When Cd3Ni2Zr (P6/mmm, #191) is calculated with HSE03, the volume per atom is 18 Å^3/atom.
When AuTlI2 (C2/m, #12) is calculated with SCAN+rVV10, the volume per atom is 40 Å^3/atom.
We ran r²SCAN on CdHg4S5 (I-4m2, #119) and found that its volume per atom is 26 Å^3/atom.
When Cu2SiS3 (Cmc21) (-3% biaxial strain in the (001) plane) is calculated with r²SCAN, the volume per atom is 17 Å^3/atom.
We ran r²SCAN on B12AsP (R3m) and found that its volume per atom is 9 Å^3/atom.
We ran GGA-PBEsol on Ga2CuIr2VTi2 (P-4m2, #115) and found that its volume per atom is 14 Å^3/atom.
We ran GFN1-xTB (tight binding) on Al2InPAs2 (Imm2, #44) (under an applied pressure of 2 GPa) and found that its volume per atom is 22 Å^3/atom.
When RuIr5 (Cmmm) (+1% biaxial strain in the (001) plane) is calculated with SevenNet-l3i5 (machine-learned potential), the volume per atom is 15 Å^3/atom.
When RbAlPH (P63mc) (-1.5% biaxial strain in the (0001) plane) is calculated with PET-OMAD-S (machine-learned potential), the volume per atom is 21 Å^3/atom.
We ran HSE on AuBr3 (R-3m, #166) and found that its volume per atom is 32 Å^3/atom. Experiment gives AuBr3 (P21/c) a volume of 30.66 Å³/atom (diffraction).
When C (R-3m, #166) (+2.4% uniaxial deformation along [0001]) is calculated with rVV10, the volume per atom is 9 Å^3/atom. When unstrained C (Fd-3m) is measured, the volume is 5.67 Å³/atom (diffraction).
We ran vdW-DF2 on MgTe (F-43m) and found that its volume per atom is 36 Å^3/atom. Measurements on MgTe (P63mc) find a volume of 32.42 Å³/atom (diffraction).
When PbRhY (P4/nmm, #129) is calculated with PET-OMat-S (machine-learned potential), the volume per atom is 24 Å^3/atom.
We ran r²SCAN on Ni2PdGe4 (R-3m, #166) (biaxially strained by +4.5% in the (0001) plane) and found that its volume per atom is 16 Å^3/atom.
We ran r2SCAN+rVV10 on MgZn4Te5 (I-4m2) and found that its volume per atom is 29 Å^3/atom.
We ran Stillinger-Weber (force field) on Zn4S2SeTe (Pm, #6) and found that its volume per atom is 23 Å^3/atom.
When SnHfSe3Te (P3m1, #156) is calculated with optB88-vdW, the volume per atom is 28 Å^3/atom.
When Zn2AuCaGe (I4mm, #107) is calculated with r²SCAN, the volume per atom is 19 Å^3/atom.
We ran r²SCAN on Sc2AuIn (P4/mmm) (at 2 GPa) and found that its volume per atom is 20 Å^3/atom.
When InRh2Fe (P4/mmm, #123) is calculated with r2SCAN+rVV10, the volume per atom is 15 Å^3/atom.
We ran SevenNet-0 (machine-learned potential) on ZnMg2BN3 (P63/mmc, #194) and found that its volume per atom is 12 Å^3/atom.
When Ti2Ta3 (R-3m) is calculated with DFT-LDA, the volume per atom is 17 Å^3/atom.
When Cs2AcLaS3O (Pm) is calculated with BLYP, the volume per atom is 34 Å^3/atom.
We ran TM on VTiGe4 (F222, #22) and found that its volume per atom is 15 Å^3/atom.